PBEsol gives Ga5P4As in R3m, no. 160 (at 0.5 GPa) a lattice parameter a of 3.872 angstrom, a c-axis length of 47.41 angstrom, a mass density of 4.430 g/cm3, an average distance from each atom to its closest neighbor of 2.359 angstrom, a minimum distance from As to its nearest neighbors of 2.400 angstrom and a distance from arsenic to the furthest atom in its first coordination sphere of 2.439 angstrom.

PBE predicts that TiNi6Al in P4/mmm has a lattice parameter a of 3.601 angstrom, a c-axis length of 7.116 angstrom, a mass density of 7.686 g/cm3 and an average distance from each atom to its closest neighbor of 2.525 angstrom.

PBEsol predicts that CuSe2 in Pnnm, no. 58 (+1.6% biaxial strain in the (001) plane) has a lattice parameter a of 5.054 angstrom, a length of lattice vector b of 6.210 angstrom, a c-axis length of 3.660 angstrom, a mass density of 6.404 g/cm3, an average distance from each atom to its closest neighbor of 2.421 angstrom and a minimum distance from Se to its nearest neighbors of 2.370 angstrom. In experiments on CuSe2 (Pnnm), a = 5.103, b = 6.292, c = 3.812 Å (diffraction, on the paper's own axes).

PBE gives HfZrO4 in Pc (-0.5% uniaxial strain along [001]) a lattice parameter a of 5.109 angstrom, a length of lattice vector b of 5.082 angstrom, a c-axis length of 5.268 angstrom, a mass density of 8.102 g/cm3, an average distance from each atom to its closest neighbor of 2.073 angstrom and a minimum distance from Hf to its nearest neighbors of 2.045 angstrom.

PBEsol gives Pb2ZrTiO6 in P4mm, no. 99 a lattice parameter a of 3.989 angstrom, a c-axis length of 8.412 angstrom, a mass density of 8.057 g/cm3, an average distance from each atom to its closest neighbor of 2.061 angstrom, a minimum distance from Zr to its nearest neighbors of 1.958 angstrom and a distance from zirconium to the furthest atom in its first coordination sphere of 2.049 angstrom.

r²SCAN predicts that LaThW2B8 in Amm2, no. 38 (+1.5% biaxial strain in the (001) plane) has a lattice parameter a of 3.803 angstrom, a length of lattice vector b of 7.671 angstrom, a c-axis length of 9.646 angstrom, a mass density of 9.737 g/cm3, an average distance from each atom to its closest neighbor of 2.068 angstrom and a minimum distance from B to its nearest neighbors of 1.744 angstrom.

PBE predicts that In2AsSb in P3m1, no. 156 (+2% biaxial strain in the (0001) plane) has a lattice parameter a of 4.616 angstrom, a c-axis length of 7.377 angstrom, a mass density of 5.201 g/cm3, an average distance from each atom to its closest neighbor of 2.754 angstrom, a minimum distance from In to its nearest neighbors of 2.694 angstrom and a distance from indium to the furthest atom in its first coordination sphere of 2.884 angstrom.

PBEsol predicts that Ru2CuAl in Pmn21, no. 31 (+4.5% biaxial strain in the (001) plane) has a lattice parameter a of 4.518 angstrom, a length of lattice vector b of 4.758 angstrom, a c-axis length of 5.116 angstrom, a mass density of 8.837 g/cm3, an average distance from each atom to its closest neighbor of 2.547 angstrom and a minimum distance from Cu to its nearest neighbors of 2.544 angstrom.

PBE gives HfSi3C2Ge2 in P3m1, no. 156 (at 12 GPa) a lattice parameter a of 3.103 angstrom, a c-axis length of 13.48 angstrom, a mass density of 6.383 g/cm3 and an average distance from each atom to its closest neighbor of 2.076 angstrom.

PBE gives In5As2Sb3 in R3m, no. 160 (at 1 GPa) a lattice parameter a of 4.538 angstrom, a c-axis length of 55.43 angstrom, a mass density of 5.489 g/cm3, an average distance from each atom to its closest neighbor of 2.745 angstrom, a minimum distance from Sb to its nearest neighbors of 2.810 angstrom and a distance from antimony to the furthest atom in its first coordination sphere of 2.861 angstrom.

PBEsol gives Sr2HfTiO6 in P4mm, no. 99 a lattice parameter a of 5.625 angstrom, a c-axis length of 4.086 angstrom, a mass density of 6.392 g/cm3, an average distance from each atom to its closest neighbor of 2.079 angstrom, a minimum distance from Sr to its nearest neighbors of 2.688 angstrom and a distance from strontium to the furthest atom in its first coordination sphere of 3.025 angstrom.

PBE predicts that AgCrSe2 in R3m (-1.5% biaxial strain in the (11-20) plane) has a lattice parameter a of 3.725 angstrom, a c-axis length of 20.76 angstrom, a mass density of 6.251 g/cm3, an average distance from each atom to its closest neighbor of 2.526 angstrom, a minimum distance from Cr to its nearest neighbors of 2.510 angstrom and a distance from chromium to the furthest atom in its first coordination sphere of 2.582 angstrom. In experiments on unstrained AgCrSe2 (R3m), a = 3.68, c = 21.217 Å (powder X-ray diffraction).

PBEsol gives L12 Ni3Fe in Pm-3m a lattice parameter a of 3.488 angstrom, a mass density of 9.072 g/cm3 and an average distance from each atom to its closest neighbor of 2.467 angstrom. When it is measured, a = 3.552 Å (ordered Cu3Au type).

PBE predicts that Ta4NbC5 in R-3m, no. 166 has a lattice parameter a of 3.168 angstrom, a c-axis length of 38.79 angstrom, a mass density of 12.96 g/cm3, an average distance from each atom to its closest neighbor of 2.236 angstrom, a minimum distance from Ta to its nearest neighbors of 2.228 angstrom and a distance from tantalum to the furthest atom in its first coordination sphere of 2.243 angstrom.

rev-vdW-DF2 predicts that Zr2SeTe3 in P3m1, no. 156 (+1% biaxial strain in the (0001) plane) has a lattice parameter a of 3.892 angstrom, a mass density of 6.040 g/cm3, an average distance from each atom to its closest neighbor of 2.859 angstrom, a minimum distance from Zr to its nearest neighbors of 2.720 angstrom and a distance from zirconium to the furthest atom in its first coordination sphere of 2.963 angstrom.

PBEsol predicts that PtPdNi2Si2Ge2 in Pm, no. 6 has a lattice parameter a of 5.393 angstrom, a length of lattice vector b of 3.498 angstrom, a c-axis length of 5.918 angstrom, a mass density of 9.228 g/cm3, an average distance from each atom to its closest neighbor of 2.351 angstrom and a conventional-cell β of 90.15 degrees.

PBE gives CsCl-type YRh (at 4 GPa) a lattice parameter a of 3.394 angstrom, a mass density of 8.148 g/cm3 and an average distance from each atom to its closest neighbor of 2.939 angstrom. Measurements on YRh (Pm-3m) at ambient pressure find a = 3.409 Å.

LDA predicts that ZnIn2GeO6 in P-6m2 has a lattice parameter a of 3.371 angstrom, a c-axis length of 11.81 angstrom, a mass density of 6.626 g/cm3 and an average distance from each atom to its closest neighbor of 1.947 angstrom.

PBEsol gives InGaAl4N6 in Cm, no. 8 (-2.25% uniaxial strain along [010]) a lattice parameter a of 11.75 angstrom, a length of lattice vector b of 3.114 angstrom, a c-axis length of 7.628 angstrom, a mass density of 4.634 g/cm3, an average distance from each atom to its closest neighbor of 1.908 angstrom and a minimum distance from N to its nearest neighbors of 1.862 angstrom.

PBEsol predicts that La2TaAsO8 in Cm (-2% biaxial strain in the (001) plane) has a lattice parameter a of 13.80 angstrom, a length of lattice vector b of 3.829 angstrom, a c-axis length of 5.695 angstrom, a mass density of 7.307 g/cm3, an average distance from each atom to its closest neighbor of 1.963 angstrom and a minimum distance from O to its nearest neighbors of 1.782 angstrom.

PBEsol predicts that MnFeCo2Ni4 in Pmm2, no. 25 (+2.4% uniaxial strain along [001]) has a lattice parameter a of 3.465 angstrom, a length of lattice vector b of 3.473 angstrom, a c-axis length of 7.147 angstrom, a mass density of 8.945 g/cm3, an average distance from each atom to its closest neighbor of 2.452 angstrom and a minimum distance from Fe to its nearest neighbors of 2.448 angstrom.

PBE predicts that KScNb2O6 in P4/mmm, no. 123 has a lattice parameter a of 4.019 angstrom, a c-axis length of 7.936 angstrom, a mass density of 4.739 g/cm3, an average distance from each atom to its closest neighbor of 2.147 angstrom, a minimum distance from Sc to its nearest neighbors of 2.685 angstrom and a distance from scandium to the furthest atom in its first coordination sphere of 2.842 angstrom.

PBE gives ScBN2 in Cm, no. 8 a lattice parameter a of 13.66 angstrom, a length of lattice vector b of 2.688 angstrom, a c-axis length of 7.053 angstrom, a mass density of 3.339 g/cm3, an average distance from each atom to its closest neighbor of 1.709 angstrom and a conventional-cell β of 105.1 degrees.

PBE gives MoAg in Cmmm, no. 65 (remark: doubtful) a lattice parameter a of 3.465 angstrom, a length of lattice vector b of 4.038 angstrom, a c-axis length of 4.699 angstrom and a distance from silver to the furthest atom in its first coordination sphere of 3.098 angstrom.